{"formula": "argutite (GeO2)", "xc": "evGW0@r2SCAN", "computed largest energy gap near the Fermi level [eV]": 4.550, "computed gap between the highest occupied and lowest unoccupied levels [eV]": 4.550, "expt.": "band gap 4.68 eV (rutile, 10 K, optical absorption)"}